{"compound": "orthorhombic AgMo", "space_group": "Cmme", "method": "MS2", "computed band gap [eV]": 0.00}
{"compound": "trigonal As₂Ga₃P", "space_group": "P3m1", "method": "PBE", "elastic Debye temperature [K]": 353.7}
{"compound": "monoclinic Ge₆SeTe₅", "space_group": "Cm", "system": "under biaxial strain of +1% in the (001) plane", "method": "r2SCAN", "hole mass (harmonic mean over directions) [m_e]": 0.222, "energy relative to the unstrained cell [meV/atom]": 0.791, "mean in-plane stress, positive in tension [GPa]": 0.512}
{"compound": "Sc3In2N5", "space_group": "I4/mmm", "system": "+2% biaxial strain in the (001) plane", "method": "PBEsol", "volume [Å³/atom]": 12.0}
{"compound": "Heusler Co₂GeMn", "method": "PBE", "density of states within about 0.2 eV of the Fermi level [states/eV per atom]": 0.333, "mean Fermi velocity [10⁵ m/s]": 4.952, "spin polarisation near the Fermi level [%]": 96.36, "largest spin moment on one atom [μB]": 2.973, "measured": "ordered moment = 3.25 μB (for Mn, XMCD)"}
{"compound": "rutile-type vanadium difluoride", "system": "under biaxial strain of -0.5% in the (001) plane", "method": "MACE-MPA-0 (machine-learned potential)", "lowest optical phonon at the zone centre (negative if imaginary) [cm⁻¹]": 61.67}
{"compound": "trigonal Ge₂Sc₂Te₅", "space_group": "P3̄m1", "method": "PBE", "hole mass (harmonic mean over directions) [m_e]": 0.678}
{"compound": "tetradymite-type Sb2SeTe2", "space_group": "R-3m", "system": "-1% biaxial strain in the (0001) plane", "method": "PBE+D3(BJ)", "lattice constant a [Å]": 4.146, "lattice constant c [Å]": 29.62, "density [g/cm³]": 6.526, "mean distance to the nearest neighbour [Å]": 2.978, "shortest distance from Se to its first shell of neighbours [Å]": 2.985, "longest distance from Se to its first shell of neighbours [Å]": 2.985, "measured": "unstrained Sb2SeTe2 (rhombohedral tetradymite, R-3m): a = 4.178, c = 29.896 Å (300 K, hexagonal setting, powder XRD)"}
{"compound": "NbMoCN", "space_group": "R3m", "method": "PBE", "density [g/cm³]": 8.231, "mean distance to the nearest neighbour [Å]": 2.143, "lattice constant a [Å]": 3.131, "lattice constant c [Å]": 15.31, "mean distance from the Nb site to its 6 nearest neighbours [Å]": 2.200}
{"compound": "monoclinic MoSi₆TaTi", "space_group": "P2", "method": "SevenNet-l3i5 (machine-learned potential)", "bulk modulus [GPa]": 176}
{"compound": "trigonal GeP₂Yb", "space_group": "P3m1", "system": "2 GPa", "method": "PET-OMat-S (machine-learned potential)", "volume [Å³/atom]": 24.4}
{"compound": "ScGa4Al3N8", "space_group": "Pm", "method": "PBEsol", "hole mass (harmonic mean over directions) [m_e]": 0.736}
{"compound": "hexagonal As₂Cl₂CrV", "space_group": "P6̄m2", "system": "uniaxial strain ∥ [112̄0]: +0.5%", "method": "rev-vdW-DF2", "remark": "doubtful", "density of states within about 0.4 eV of the Fermi level [states/eV per atom]": 0.554, "largest spin moment on one atom [μB]": 0.706, "energy relative to the unstrained cell [meV/atom]": -4.479}
{"compound": "monoclinic Co₂NiS₂Sn₂", "space_group": "C2/m", "method": "PBEsol", "density of states within about 0.2 eV of the Fermi level [states/eV per atom]": 0.759}
{"compound": "Al2PBr", "space_group": "Cm", "method": "PBE+D3(BJ)", "volume [Å³/atom]": 25.9}
{"compound": "rhombohedral AlAs₅Ga₂In₂", "space_group": "R3m", "method": "PBEsol", "density [g/cm³]": 5.132, "mean distance to the nearest neighbour [Å]": 2.488, "lattice constant a [Å]": 4.129, "lattice constant c [Å]": 50.67, "mean distance from the As site to its 4 nearest neighbours [Å]": 2.532}